DFT results

| crystal | space group | case | theory | remark | mean atomic volume [Å3/atom] | experiment |
|---|---|---|---|---|---|---|
| fluorite-type PtAl$_{2}$ | #225 | biaxially strained by +0.8% in the (110) plane | EAM (force field) | - | 16.9 | unstrained PtAl2 (Fm-3m): volume = 17.20 Å³/atom (diffraction) |
| cristobalite-type BPO4 | I-4 | - | PBEsol | - | 10.7 | volume = 10.38 Å³/atom (diffraction) |
| hexagonal ScAuGe | #186 | - | WC | - | 18.3 | volume = 18.34 Å³/atom (diffraction) |
| B2 MgAg | #221 | - | PBEsol | - | 17.7 | volume = 18.00 Å³/atom (diffraction) |
| wurtzite ZnS | #186 | - | PBEsol | - | 19.2 | volume = 19.81 Å³/atom (diffraction) |
| zinc-blende ZnSe | - | - | PBEsol | - | 22.4 | volume = 22.55 Å³/atom (diffraction) |
| tetragonal NaLiBr$_{2}$ | #123 | - | PET-OMAD-S (machine-learned potential) | - | 23.2 | - |
| hcp Ti | - | biaxially strained by +0.8% in the (0001) plane | AM05 | - | 16.9 | unstrained Ti (P63/mmc): volume = 17.66 Å³/atom (diffraction) |
| body-centered cubic Na | - | - | PBEsol | doubtful | 36.4 | volume = 37.71 Å³/atom (5 K, diffraction) |
| L12 ScAl3 | Pm-3m | +0.8% biaxial strain in the (111) plane | PBE | - | 17.5 | - |
| α-Sn | - | - | r2SCAN | - | 35.4 | volume = 34.19 Å³/atom (diffraction) |
| rhombohedral AlBN$_{2}$ | #160 | under uniaxial strain of +1% in the [0001] direction | LDA | - | 8.1 | - |
| In2SbAs | P-4m2 | - | LDA | - | 30.2 | - |
| antifluorite Na$_{2}$Se | #225 | biaxially strained by -0.5% in the (111) plane | PBEsol | - | 25.7 | unstrained Na2Se (Fm-3m): volume = 26.31 Å³/atom (diffraction) |
| wakefieldite (YVO$_{4}$) | - | - | PET-OMAD-S (machine-learned potential) | - | 13.1 | volume = 13.28 Å³/atom (diffraction) |
| fcc Ir | #225 | under uniaxial strain of +1.2% in the [001] direction | PBEsol | - | 14.1 | unstrained Ir (Fm-3m): volume = 14.15 Å³/atom (diffraction) |
| rock-salt CaS | Fm-3m | - | PBE+D3(BJ) | - | 22.4 | volume = 23.03 Å³/atom (diffraction) |
| cubic BaCl2 | Fm-3m | - | PBEsol | - | 31.4 | volume = 32.95 Å³/atom (diffraction) |
| rhombohedral CdCl$_{2}$ | #166 | - | vdW-DF-cx | - | 25.1 | volume = 24.94 Å³/atom (diffraction) |
| Ca2Sb | I4/mmm | - | PBEsol | - | 30.7 | Ca2Sb (I4mm): volume = 30.04 Å³/atom (diffraction) |
| cubic CuAl$_{3}$ | #221 | - | EAM (force field) | - | 15.6 | - |
| PbCl2 | Fm-3m | - | PBEsol | - | 27.6 | PbCl2 (Pnma): volume = 25.91 Å³/atom (diffraction) |
| tetragonal WSiAs | #129 | - | PBE | - | 15.7 | - |
| monoclinic B$_{6}$Sb$_{5}$As | #8 | - | PET-OMAD-S (machine-learned potential) | - | 17.1 | - |